Simulation summary

Compound; Symmetry; Functional; Atomic volume [Å³/atom]; experimental value
CdBa2; No. 140; r2SCAN; 47.8; CdBa2 (I4/mmm): volume 46.23 Å³/atom (diffraction)